Zr₂P₂ClBr, germanium at the phosphorus position (site 1 of 2) in a sheet, -2% in-plane biaxial strain, 12.5% Ge doping by DFT (PBEsol) → thickness excluding van der Waals radii 7.701 Å, ⟨d⟩ from the doped site to its 7 NNs 2.604 Å, relative change in area per atom 0.000 %
Ta₂Co [I4/mcm, No. 140], (1 0 1) surface plane, 7.6-Å-thick slab by DFT (PBEsol) → surface formation energy 3.08 J m⁻²
HfWN₂ [P-6m2, No. 187] by DFT (PBE) → electronic density of states near the Fermi level (within about 0.2 eV) 0.290 states/eV per atom, mean carrier speed at the Fermi energy 2.657 10⁵ m/s, Voigt–Reuss–Hill shear modulus 153.4 GPa, modulus of elasticity (Hill average) 391.7 GPa, single-crystal elastic constant C11 542.9 GPa, single-crystal elastic constant C12 194.7 GPa
InGaTe2 [R-3m], (11-20) surface, 6.3 Å film by DFT (PBEsol) → vacuum work function 4.36 eV
Ti₃WSi₈ [C2, No. 5] by DFT (PBEsol) → electronic density of states near the Fermi level (within about 0.4 eV) 0.410 states/eV per atom
NiSi, (100) film, slab thickness of about 8 Å by DFT (PBE) → electronic density of states near the Fermi level (within about 0.2 eV) 0.578 states/eV per atom
KO₄Br [I4₁/a, No. 88], (0 0 1) surface plane, 13.0-Å-thick slab by DFT (PBEsol) → average nearest-neighbor distance 1.847 Å, film thickness t from the outermost nuclear positions 11.72 Å
bcc Ta, (1 1 1) surface plane, 12.5-Å-thick slab by DFT-LDA → surface formation energy 3.03 J m⁻²; vs lab value: Ta (Im-3m): mean surface energy 2.5 J/m² (solid-vapor, at the melting point)
Cs3KPt2C4 [P3m1] by DFT (PBE) (remark: doubtful: the cell and its end members may not have kept one structure) → mixing energy relative to Cs₂PtC₂ and K₂PtC₂ in the P-3m1 structure 13.46 meV per atom
ScAlN₂ [Pmn2₁, No. 31] by MACE-MPA-0+D3(BJ) (machine-learned potential) → Voigt–Reuss–Hill shear modulus 71.53 GPa, modulus of elasticity (Hill average) 186.3 GPa
GeSi₃ [P-4m2, No. 115], gallium at the germanium position, on 1 of 8 sublattice sites by DFT (PBEsol) → a-axis length 3.887 Å, lattice parameter c 5.505 Å, ΔV/V (per-atom volumes) 0.139 %
GaAl₂B₂As₅ [Imm2, No. 44], neutral arsenic vacancy (next to 2 B and 2 Ga), 50-atom host supercell by DFT (PBEsol) → avg. 1NN radial relaxation around the defect (+ outward, − inward) -0.108 Å, maximum host-atom displacement 0.607 Å
Li₃Al₂GaO₆ [P31m, No. 157], (10-10) surface plane, 9.3-Å-thick slab by r2SCAN meta-GGA → valence band maximum below the vacuum level 6.19 eV
Pt₃Au [Cmmm, No. 65], silver at the platinum position (next to 2 Au and 10 Pt), 16.7% Ag doping by DFT (PBEsol) → electronic density of states near the Fermi level (within about 0.4 eV) 0.845 states/eV per atom
HfTiWVO8 [Pm] by MACE-MPA-0 (machine-learned potential) → bulk elastic modulus 108 GPa
FeCoB [Fmmm], (110) surface, 3.5 Å film by DFT (PBEsol) → magnetic moment per atom 1.09 Bohr magnetons per atom
NiCu [Pm-3m] by optB88-vdW → magnetic moment per atom 0.08 Bohr magnetons per atom
ZrTiO₄ [P2/c, No. 13], (0 0 1) surface plane, 10.2-Å-thick slab by PET-OMat-S (machine-learned potential) → surface formation energy 0.97 J m⁻²
CdSb₄ [P2₁/c, No. 14] by DFT (PBE) → shortest interatomic contact 2.876 Å
SnGe5N8 [Pm] by MS2 (remark: doubtful: it includes the strain energy of another functional's geometry) → mixing energy relative to Sn₃N₄ and Ge₃N₄ in the P63/m structure 33.66 meV per atom
InGa2AlO6 [R3] by DFT (PBE) → a-axis length 5.123 Å, lattice parameter c 13.77 Å
GeSb₂SeTe₃, sheet by DFT-LDA (remark: doubtful) → valence band maximum below the vacuum level 5.24 eV
W2S3Te [Pmn21], sheet, 3 layers by PBE+D3(BJ) → average nearest-neighbor distance 2.458 Å, thickness excluding van der Waals radii 16.36 Å, average interlayer spacing 6.416 Å
Cu₂GaAlO₄ [P-3m1, No. 164], neutral copper vacancy, 32-atom host supercell by HSE06+D3(BJ) → computed maximum bandgap in the neighbourhood of the Fermi energy 2.141 eV, computed occupied-unoccupied gap 0.000 eV, net spin magnetisation per cell 1 μ_B, maximum local spin moment 0.226 μ_B; vs lab value: undoped CuAl0.5Ga0.5O2 (alloy, R-3m): band gap 2.84 eV (optical absorption)
Ba₂LaNbO₆ [C2/m, No. 12], chlorine at the oxygen position (5-fold site), 16.7% Cl doping by vdW-DF → net spin magnetisation per cell 0.991 μ_B, maximum local spin moment 0.665 μ_B
C [Fmmm, No. 69], neutral interstitial carbon, 24-atom host supercell by SCC-DFTB+LJ (tight binding) → computed occupied-unoccupied gap 0.000 eV
NaYF4, (11-20) film, about 8 Å thick ({110} on the underlying cubic axes), with Sc for the outermost Y by DFT-LDA → average nearest-neighbor distance 2.075 Å, thickness excluding van der Waals radii 5.845 Å, nearest-neighbour distance from a substitution site to the rest of the slab 1.934 Å
Hf₂ZrCN₂ [P3m1, No. 156], neutral nitrogen vacancy (next to 6 Hf), 24-atom host supercell by DFT (PBE) → electronic density of states near the Fermi level (within about 0.4 eV) 0.274 states/eV per atom
LaRhGe3 [Fmm2], neutral Ge-on-Rh antisite, under +1.2% of biaxial strain in the (110) plane (on the ordered crystal's own axes), 25-atom cell by optB88-vdW → electronic density of states near the Fermi level (within about 0.4 eV) 0.342 states/eV per atom
FeCo4 [Immm], (001) surface, 12.6 Å film by DFT (PBE) → surface formation energy 2.42 J m⁻²
Pt3Hg [Pm-3m], (111) surface, 11.6 Å film by optB88-vdW → computed bandgap energy 0.00 eV
CdZn₂Te₃ [P3m1, No. 156], indium at the zinc position (site 1 of 2), on 1 of 8 sublattice sites by HSE03 → computed occupied-unoccupied gap 0.000 eV